{"compound": "Zn₂CaP₂", "space_group": "P3̄m1", "method": "RPBE", "formation energy [eV/atom]": -0.70}
{"compound": "CuSr₂O₂Cl₂", "space_group": "I4/mmm", "method": "r²SCAN+D4", "a-axis lattice constant [Å]": 3.952, "lattice constant c [Å]": 15.658, "experiment": "a = 3.97 Å"}
{"compound": "Cd₁₂Ge₁₇B₈O₅₈", "space_group": "P4̄", "method": "optB86b-vdW", "volume per atom [Å^3/atom]": 11.2, "experiment": "volume 11.02 Å³/atom (293 K, diffraction)"}
{"compound": "CaAlSiN3", "space_group": "Cc", "method": "r²SCAN+D4", "volume per atom [Å^3/atom]": 11.6}
{"compound": "beta-Ga₂O₃", "method": "r²SCAN+rVV10", "bulk modulus B [GPa]": 186, "experiment": "bulk modulus 202 GPa (β)"}
{"compound": "K₃B₆O₁₀Br", "space_group": "R3m", "method": "HSEsol", "volume per atom [Å^3/atom]": 12.9, "experiment": "volume 13.12 Å³/atom (296 K, diffraction)"}
{"compound": "CuDyGe", "space_group": "P6₃mc", "method": "r2SCAN", "longitudinal sound velocity [km s⁻¹]": 4.45}
{"compound": "D022 Pt₃V", "method": "r²SCAN+D4", "remark": "in its own antiferromagnetic order", "magnetic moment [μB per atom]": 0.00, "experiment": "saturation moment per atom 0.025 μB (4.2 K, high-field magnetization to 150 kOe)"}
{"compound": "hexagonal close-packed Ti", "method": "r²SCANh", "rigidity modulus μ of the isotropic aggregate [GPa]": 66.5, "polycrystalline elastic modulus E [GPa]": 169, "ν (polycrystalline)": 0.272, "elastic constant C11 [GPa]": 213, "elastic constant C12 [GPa]": 84.4, "elastic constant C13 [GPa]": 76.5, "experiment": "shear modulus 43.8 GPa (293 K, isotropic aggregate), Young's modulus 103 GPa, Poisson's ratio 0.34 (>99% pure), C11 162 GPa (hexagonal, single crystal, 298 K), C12 90 GPa (experimental value quoted from Landolt-Börnstein), C13 69 GPa (hcp)"}
{"compound": "Nb", "space_group": "Im3̄m", "method": "r²SCAN+D4", "volume per atom [Å^3/atom]": 17.9, "experiment": "volume 18.07 Å³/atom (diffraction)"}
{"compound": "Ti₅BaO₁₁", "space_group": "P2₁/c", "method": "BLYP", "a-axis lattice constant [Å]": 7.709, "b lattice parameter [Å]": 14.385, "lattice constant c [Å]": 10.154, "angle between the a and c axes [°]": 130.34}
{"compound": "InNaO₂", "space_group": "R3̄m", "system": "structure relaxed at the r²SCAN level", "method": "an optimally tuned hybrid with spin-orbit coupling", "computed band-gap energy [eV]": 4.36, "experiment": "optical gap 3.85 eV (from a Tauc plot, at an unstated temperature, by diffuse reflectance, on a powder)"}